Calculations on a neutral O vacancy (3-fold site) in HfZr2TiO8 (space group I-4) (24-atom cell) with DFT-PBE yield a calculated largest Eg near the Fermi energy of 2.339 eV and a calculated gap between the highest occupied and lowest unoccupied levels of 0.524 eV.
With HSE06@PBE, we obtain for a Si_C[0] center (site 2 of 2) in Si₆GeC₅ (space group P31m) (36 atoms/cell) a calculated largest Eg near the Fermi energy of 2.006 eV and a calculated gap between the highest occupied and lowest unoccupied levels of 2.006 eV.
With DFT-PBE, we obtain for YSc₆InN₈ (space group Cmmm) a calculated largest Eg near the Fermi energy of 0.465 eV and a calculated gap between the highest occupied and lowest unoccupied levels of 0.465 eV.
With DFT-PBEsol, we obtain for In₂GaAlO₆ (space group Cm) a calculated largest Eg near the Fermi energy of 1.408 eV and a calculated gap between the highest occupied and lowest unoccupied levels of 1.408 eV.
Calculations on an Oᵢ[0] center in SnSiO₄ (space group P2₁) (24 atoms/cell) with HSE06@PBE yield a calculated largest Eg near the Fermi energy of 3.353 eV and a calculated gap between the highest occupied and lowest unoccupied levels of 3.353 eV.
Calculations on WSeTe (space group P6̄m2) with rev-vdW-DF2 yield a calculated largest Eg near the Fermi energy of 0.651 eV and a calculated gap between the highest occupied and lowest unoccupied levels of 0.651 eV.
Calculations on a C_Si center in diamond cubic Si (sublattice concentration 1/54) with HSE06@PBE yield a calculated largest Eg near the Fermi energy of 1.047 eV and a calculated gap between the highest occupied and lowest unoccupied levels of 1.047 eV. Measurements on undoped Si (diamond structure, Fd-3m) find a band gap of 1.12 eV.
With DFT-r2SCAN, we obtain for a Cd_Na center in NaBeAs (space group P6₃/mmc) (25% Cd substitution) a calculated largest Eg near the Fermi energy of 0.237 eV and a calculated gap between the highest occupied and lowest unoccupied levels of 0.000 eV.
Calculations on a P_N center (next to 1 Al and 3 Ga) in GaAlN₂ (space group R3m) (sublattice concentration 1/14) with PBE0@PBE yield a calculated largest Eg near the Fermi energy of 3.894 eV and a calculated gap between the highest occupied and lowest unoccupied levels of 3.894 eV.
Calculations on an In_Al center (site 1 of 2) in Sc₃GaAl₂N₆ (space group P1) (sublattice concentration 1/4) with r²SCAN0 yield a calculated largest Eg near the Fermi energy of 4.998 eV and a calculated gap between the highest occupied and lowest unoccupied levels of 4.998 eV.
With HSE06@PBE, we obtain for Mg₂ZnSTe₂ (space group P3m1) a calculated largest Eg near the Fermi energy of 1.357 eV and a calculated gap between the highest occupied and lowest unoccupied levels of 1.357 eV.
With HSE06@PBE, we obtain for wurtzite MgTe (space group P6₃mc) a calculated largest Eg near the Fermi energy of 3.187 eV and a calculated gap between the highest occupied and lowest unoccupied levels of 3.187 eV. Measurements on it find a band gap of 3.49 eV (β, wurtzite, direct).
With HSE06@PBE, we obtain for Be3CdS2Te2 (space group R3m) a calculated largest Eg near the Fermi energy of 2.101 eV and a calculated gap between the highest occupied and lowest unoccupied levels of 2.101 eV.
With DFT-PBEsol, we obtain for a neutral Te vacancy in α-GeTe (space group R3m) (under +1.6% of biaxial strain in the (0001) plane, 32-atom cell) a calculated largest Eg near the Fermi energy of 0.428 eV and a calculated gap between the highest occupied and lowest unoccupied levels of 0.428 eV. Measurements on undoped GeTe (R3m) find an optical gap of 0.5 eV.
With HSE03, we obtain for a neutral Pb vacancy in wulfenite (PbMoO4) (space group I41/a) (24-atom cell) a calculated largest Eg near the Fermi energy of 1.982 eV and a calculated gap between the highest occupied and lowest unoccupied levels of 1.242 eV.
Calculations on an Oᵢ[0] center in layered rock-salt NaInO₂ (+2.4% biaxial epitaxial strain on (0001) (ordered-phase indexing), 28-atom simulation cell) with DFT-PBE yield a calculated largest Eg near the Fermi energy of 1.279 eV and a calculated gap between the highest occupied and lowest unoccupied levels of 1.279 eV. Measurements on undoped NaInO2 (R-3m) find a band gap of 3.9 eV (powder).
With DFT-HSE06, we obtain for wurtzite InAs (space group P63mc) a calculated largest Eg near the Fermi energy of 0.616 eV and a calculated gap between the highest occupied and lowest unoccupied levels of 0.616 eV. In experiments on InAs (wurtzite, P63mc), the band gap is 0.44 eV (nanostructure, 300 K, polarized photocurrent spectroscopy).
With HSE06@PBE, we obtain for Te substituting for I in Ba2OI2 (space group Ibam) (25% Te) a calculated largest Eg near the Fermi energy of 2.297 eV, a calculated gap between the highest occupied and lowest unoccupied levels of 0.874 eV, a total magnetic moment per cell of 1 Bohr magnetons and a maximum site-projected spin moment of 0.302 Bohr magnetons.
With B3LYP, we obtain for a neutral O vacancy (site 22 of 24) in La4Ti5Te3O24 (space group P1) (36-atom cell) a calculated largest Eg near the Fermi energy of 3.719 eV and a calculated gap between the highest occupied and lowest unoccupied levels of 3.719 eV.
Calculations on C substituting for N in ScGa2AlN4 (space group P-42m) (12.5% C) with DFT-PBEsol yield a calculated largest Eg near the Fermi energy of 1.456 eV and a calculated gap between the highest occupied and lowest unoccupied levels of 0.538 eV.
With DFT-PBE, we obtain for chalcopyrite BeSnAs₂ a calculated largest Eg near the Fermi energy of 0.776 eV and a calculated gap between the highest occupied and lowest unoccupied levels of 0.776 eV.
Calculations on a Ga_Zn center in CdZn₃S₄ (space group P4̄3m) (sublattice concentration 1/12) with DFT-PBE yield a calculated largest Eg near the Fermi energy of 1.457 eV and a calculated gap between the highest occupied and lowest unoccupied levels of 0.000 eV. As measured, Cd0.25Zn0.75S (alloy, P63mc) has a band gap of 3.2 eV (film, optical absorption).
With DFT-PBEsol, we obtain for a neutral O vacancy (next to 2 Al and 1 Co) in Na2CoAlO4 (space group C2/m) (32-atom cell) (remark: doubtful) a calculated largest Eg near the Fermi energy of 0.683 eV and a calculated gap between the highest occupied and lowest unoccupied levels of 0.683 eV.
With HSE06@PBE, we obtain for an Al_Hg center in a sheet of HgSO₄ (sublattice concentration 1/4) a calculated largest Eg near the Fermi energy of 2.349 eV, a calculated gap between the highest occupied and lowest unoccupied levels of 1.511 eV, a total magnetic moment per cell of 1 Bohr magnetons and a maximum site-projected spin moment of 0.404 Bohr magnetons.
With DFT-HSE06, we obtain for a Hᵢ[0] center in TaVO₅ (space group Pnma) (28 atoms/cell) a calculated largest Eg near the Fermi energy of 3.190 eV, a calculated gap between the highest occupied and lowest unoccupied levels of 3.190 eV, a total magnetic moment per cell of 1 Bohr magnetons and a maximum site-projected spin moment of 0.380 Bohr magnetons.
Calculations on a neutral Al-on-Sc antisite in Sc2AlN3 (space group P-3m1) (24-atom cell) with DFT-r2SCAN yield a calculated largest Eg near the Fermi energy of 1.066 eV and a calculated gap between the highest occupied and lowest unoccupied levels of 1.066 eV.
With PW91, we obtain for a Vac_Si[0] center in tetragonal SiS₂ (space group I4̄2d) (24 atoms/cell) a calculated largest Eg near the Fermi energy of 1.970 eV and a calculated gap between the highest occupied and lowest unoccupied levels of 1.970 eV.
Calculations on a C_N center in Ge₃N₄ (space group I4̄3d) (6.25% C substitution) with DFT-PBEsol yield a calculated largest Eg near the Fermi energy of 0.678 eV and a calculated gap between the highest occupied and lowest unoccupied levels of 0.678 eV.
Calculations on Ga substituting for Ge in GeSiO4 (space group Cmmm) (1 in 4) with DFT-PBE yield a calculated largest Eg near the Fermi energy of 3.118 eV and a calculated gap between the highest occupied and lowest unoccupied levels of 0.000 eV.
Calculations on Te substituting for S (next to 1 Cd and 3 Zn) in CdZnS2 (space group P3m1) (1 in 18) with HSE06@PBE yield a calculated largest Eg near the Fermi energy of 2.400 eV and a calculated gap between the highest occupied and lowest unoccupied levels of 2.400 eV.
Calculations on CuAu-ordered Ga₂PAs (ε_biaxial = +1%, strain plane (001)) with HSE06@PBE yield a calculated largest Eg near the Fermi energy of 1.431 eV and a calculated gap between the highest occupied and lowest unoccupied levels of 1.431 eV. As measured, unstrained Ga2PAs (alloy, F-43m) has a band gap of 2.0 eV (300 K).
Calculations on Ge₂N₂O (space group Cmc2₁) with DFT-r2SCAN yield a calculated largest Eg near the Fermi energy of 2.973 eV and a calculated gap between the highest occupied and lowest unoccupied levels of 2.973 eV.